DFT results

MnCrB4 (P6/mmm) by MS-PBEl -> N(E) within ~0.4 eV of EF 0.391 states/eV per atom, spin polarization near EF 19.11 %, max. atomic spin moment ms 2.207 Bohr magnetons
orthorhombic Hg3BeS2Se2 (No. 35) by B1WC -> theoretical lowest direct bandgap 1.122 eV, median ħω of optical transitions 4.777 eV
trigonal Sr3Mg2Ag2Bi4 (No. 164) by PET-MAD-S 1.6 (machine-learned potential) (remark: without LO-TO splitting) -> highest-frequency Γ mode without LO–TO splitting 229 cm-1
orthorhombic V3Re4Si (No. 47) by DFT-HSE06 -> theoretical E_gap 0.00 eV
trigonal W5MoN6 (No. 156), under biaxial strain of -2% in the (0001) plane by DFT-HSE06 -> theoretical E_gap 0.00 eV
Pb2CoO2Cl2 (I4/mmm) by r²SCAN+rVV10 -> ΔHf -1.30 eV/atom
orthorhombic NiAl3 (No. 47), under biaxial strain of -0.8% in the (001) plane by vdW-DF (remark: without LO-TO splitting) -> highest-frequency Γ mode without LO–TO splitting 351 cm-1
monoclinic HfZrTaSe6 (No. 8) by rVV10 -> lowest ω_opt(Γ) (< 0 if imaginary) 50.85 cm-1
tetragonal TiNi4S4 (No. 121) by DFT-PBEsol -> c33 168.8 GPa, c44 41.64 GPa, νH 0.359, isotropic aggregate VP 5.932 km s⁻¹, aggregate shear-wave velocity VS 2.784 km s⁻¹, θD from the mean sound velocity 377.3 K
tetragonal ordered HfCuGe0.5Si0.5Sb (No. 115) by DFT-r2SCAN -> N(E) within ~0.2 eV of EF 0.188 states/eV per atom, Hill shear modulus 53.80 GPa, E_VRH 138.8 GPa, c11 194.7 GPa, c12 81.42 GPa, c13 81.96 GPa
NaCl-type HfC by optB88-vdW -> cell volume per atom 12.6 Å^3/atom
clinopyroxene MnGeO3, collinear AFM, moments changing sign from one (001) plane to the next by DFT-PBEsol -> max. atomic spin moment ms 4.402 Bohr magnetons, E − EFM (FM-initialized reference) -59.31 meV per Mn atom; vs observed: MnGeO3 (C2/c): ordered moment 4.29 μB (for Mn, 4 K, neutron powder diffraction)